Simulation summary

ScCdInO$_{4}$ in R3m, No. 160 / PBE0+D3(BJ)-ATM / theoretical direct band gap 3.544 eV
SnSi$_{3}$O$_{8}$ in Pmmm, No. 47, point defect Al$_\text{Si}$ (site 1 of 3), site fraction 1/9 / PBEsol / theoretical widest band gap in the vicinity of the Fermi level 3.132 eV / theoretical HOMO-LUMO energy gap ΔE$_{HL}$ 0.000 eV
In$_{6}$GaSb$_{7}$ in R3m, No. 160, neutral point defect In$_\text{Sb}$ (site 2 of 7), supercell of 42 atoms / r2SCAN / density of states within about 0.4 eV of the Fermi energy 0.148 states/eV per atom
MnBi$_{2}$Se$_{2}$Te$_{2}$ in R3m, No. 160, two-dimensional (2D) nanosheet, 2L / LDA (remark: doubtful) / ionization potential 4.32 eV
rock-salt SnTe, (001) facet, 15.7 Å thin film / rSCAN (remark: doubtful: it includes the strain energy of another functional's geometry) / surface energy γ 0.20 J/m²
Al$_{2}$CS in R3m, No. 160 / PBEsol / average volume per atom 15.8 Å^3/atom
LaCu2InO4 in C2/m, (010) surface, 3.6 Å film / r2SCAN / surface energy γ 0.68 J/m²
BaLi2GeS4 in I-42m, (100) surface, 16.7 Å film / PBE / theoretical bandgap energy 2.09 eV; vs lab value: bulk BaLi2GeS4 (tetragonal, I-42m): band gap 3.66 eV
SnCdSSe in R3m, sheet, 1 layer / HSE06@PBE (remark: doubtful) / electron affinity 4.42 eV
InGa$_{2}$Sb$_{3}$Te$_{9}$, two-dimensional (2D) nanosheet / PBEsol / mean nearest-neighbour distance 2.887 Å / thickness d from the bottommost to the topmost atom 7.012 Å / unit cell dimension a 7.188 Å / mean interatomic distance between indium and its 6 nearest neighbouring atoms 2.984 Å / mean interatomic distance between gallium and its 6 nearest neighbouring atoms 2.871 Å
TiGe$_{2}$SiO$_{8}$ in Pmmn, No. 59 / rigid-ion Morse (force field) / G$_{Hill}$ 148.6 GPa / Young's modulus (Voigt–Reuss–Hill average) 377.1 GPa / frequency of the highest optical mode at Γ in the computed cell 970.5 cm-1 / Poisson's ratio (Hill) 0.269 / aggregate compressional wave velocity V$_{P}$ 9.557 km s⁻¹ / polycrystalline transverse sound velocity 5.375 km s⁻¹
Co$_{2}$TiSnO$_{6}$ in R3, No. 146 / r²SCAN+rVV10 / effective mass of electrons 1.62 m0
Ta$_{2}$Ga$_{3}$ in P4/m, No. 83, (100) facet, 22.1 Å thin film / PBEsol / density of states within about 0.2 eV of the Fermi energy 0.494 states/eV per atom
AgP$_{2}$BiSe$_{6}$ in R$\bar{3}$, No. 148, two-dimensional (2D) nanosheet, 2L / PBE0@PBE (remark: doubtful: the k-mesh, or the interpolation on it, may be too coarse) / theoretical direct band gap 3.030 eV; vs lab value: bulk AgP2BiSe6 (R-3): smallest direct gap 1.67 eV (20 K, micro-thermoreflectance)
CrNi$_{2}$S$_{4}$ in Fd$\bar{3}$m, No. 227 / PBE / density of states within about 0.4 eV of the Fermi energy 0.713 states/eV per atom
Mg$_{4}$Sn$_{3}$SiN$_{8}$ in P3m1, No. 156 / PBE / formation energy -0.36 eV/atom
CoAl in P4/mmm, Fe substituting for Al, under -0.5% of biaxial strain in the (001) plane, 1 in 16 / PBE / unit cell dimension a 2.837 Å / lattice parameter c 2.871 Å / average bond length at the dopant site (8 nearest neighbors) 2.454 Å / volume change per atom 0.206 %
MgCuP in Pnma, No. 62, (100) facet, 12.9 Å thin film / LDA / work function 2.42 eV
wurtzite CdO in P63mc, neutral O interstitial, under -1% of biaxial strain in the (0001) plane, 36-atom cell / PBEsol / greatest distance moved by any host atom 0.890 Å
HInO$_{2}$ in Pmn2$_{1}$, No. 31 / r2SCAN / formation energy -1.60 eV/atom
HfZrS4 in P-3m1, neutral S interstitial, 36-atom cell, from the pure elements / SevenNet-0+D3(BJ) (machine-learned potential) / formation energy E$_{f}$ 0.97 eV
MgV$_{2}$O$_{6}$ in C2/m, No. 12 / LDA+U / theoretical direct band gap 2.943 eV
ZrO$_{2}$ in P4$_{2}$/nmc, No. 137, (100) facet, 21.7 Å thin film / PBEsol (remark: doubtful: it includes the strain energy of another functional's geometry) / surface energy γ 1.14 J/m²; vs lab value: ZrO2 (tetragonal, P42/nmc): mean surface energy 0.9 J/m² (powder, nanostructure, surface enthalpy, nanocrystalline, area from XRD crystallite size, oxide melt solution calorimetry)
SiGe$_{7}$ in P3m1, No. 156, point defect Al$_\text{Ge}$ (site 5 of 7), site fraction 1/28 / PBEsol / unit cell dimension a 3.987 Å / lattice parameter c 13.12 Å / average bond length at the dopant site (4 nearest neighbors) 2.449 Å / volume change per atom 0.171 %
Li8SnWO8 in P-1 / RPBE (remark: doubtful: it includes the strain energy of another functional's geometry) / enthalpy of mixing ΔH$_{mix}$ from the I4/m end members Li$_{4}$WO$_{4}$ and Li$_{4}$SnO$_{4}$ -66.15 meV per atom
MnP-type PtGe in Pnma, (001) surface, 6.1 Å film / PET-MAD-S 1.6 (machine-learned potential) / surface energy γ 1.08 J/m²
L10 NiZn in P4/mmm, No. 123, (110) facet, 5.8 Å thin film / PET-MAD-S 1.6 (machine-learned potential) / surface energy γ 1.85 J/m²
orthorhombic Cs4HFI2 in Cmmm, No. 65, O_F center, 1 in every 4 substituted / PBE0 / theoretical HOMO-LUMO energy gap ΔE$_{HL}$ 3.190 eV / net μ$_{spin}$ per cell 1 Bohr magnetons / largest local magnetic moment (spin contribution) 0.740 Bohr magnetons
Ti3Co3Ge2Si in P-6 / r2SCAN / density of states within about 0.4 eV of the Fermi energy 0.668 states/eV per atom
Heusler LiAg2Sn in Fm-3m / PET-MAD-S 1.6 (machine-learned potential) / formation energy -0.20 eV/atom
Zr$_{2}$SiGe in Pmn2$_{1}$, No. 31, (100) facet, 5.7 Å thin film / PET-MAD-S 1.6 (machine-learned potential) / surface energy γ 1.77 J/m²
BaSr$_{2}$Zr$_{3}$O$_{9}$ in P$\bar{3}$m1, No. 164 / PBE / volumetric mass density 5.472 g/cm³ / mean nearest-neighbour distance 2.258 Å / unit cell dimension a 5.935 Å / lattice parameter c 7.265 Å / mean interatomic distance between barium and its 12 nearest neighbouring atoms 2.983 Å / mean interatomic distance between strontium and its 12 nearest neighbouring atoms 2.959 Å